With optB86b-vdW, we obtain for InSb₂S₄Cl (C2/m) a lattice constant a of 19.888 Å, a lattice constant b of 3.872 Å, a lattice constant c of 11.458 Å and a cell angle β of 118.41 degrees. Experimentally, InSb2S4Cl (C2/m) has a = 19.877, b = 3.852, c = 11.484 Å (293 K, X-ray diffraction, on the paper's own axes).
With rev-vdW-DF2, we obtain for NdB4 (P4/mbm) a lattice constant a of 7.219 Å and a lattice constant c of 4.108 Å. Experimentally, it has a = 7.219, c = 4.102 Å (tetragonal).
With B3LYP, we obtain for zirconium tin sulfide (ZrSnS₃) (Pnma) (remark: it relaxed far from the starting structure) a lattice constant a of 10.031 Å, a lattice constant b of 3.802 Å and a lattice constant c of 15.041 Å. In the lab, ZrSnS3 (Pnma) shows a = 9.188, b = 3.717, c = 13.839 Å (295 K, diffraction, on the paper's own axes).
Calculations on rutile CrO₂ (P4₂/mnm) with r2SCAN meta-GGA yield a lattice constant a of 4.403 Å and a lattice constant c of 2.913 Å. Experimentally, it has a = 4.42, c = 2.916 Å (powder XRD).
Calculations on Tl2Cu2SnS4 (Ibam) with PBE0 yield a lattice constant a of 5.385 Å, a lattice constant b of 11.477 Å and a lattice constant c of 13.624 Å. Experimentally, Tl2Cu2SnS4 (Ibam) has a = 5.379, b = 11.268, c = 13.413 Å (175 K, diffraction, on the paper's own axes).
With RPBE, we obtain for YAuGe (P63mc) a lattice constant a of 4.504 Å and a lattice constant c of 7.447 Å. Experiment gives it a = 4.406, c = 7.301 Å (single crystal, 295 K, single-crystal X-ray diffraction).
With HSE06+D3, we obtain for TmAu₃ intermetallic (Pmmn) a lattice constant a of 4.882 Å, a lattice constant b of 5.949 Å and a lattice constant c of 5.014 Å. Measurements on TmAu3 (Pmmn) find a = 5.068, b = 6.03, c = 4.93 Å (diffraction, on the paper's own axes).
Calculations on wolframite InTaO4 (P2/c) with vdW-DF2 yield a lattice constant a of 4.941 Å, a lattice constant b of 5.973 Å, a lattice constant c of 5.308 Å and a cell angle β of 91.27 degrees. When it is measured, a = 4.826, b = 5.775, c = 5.155 Å (wolframite, powder XRD, on the paper's own axes).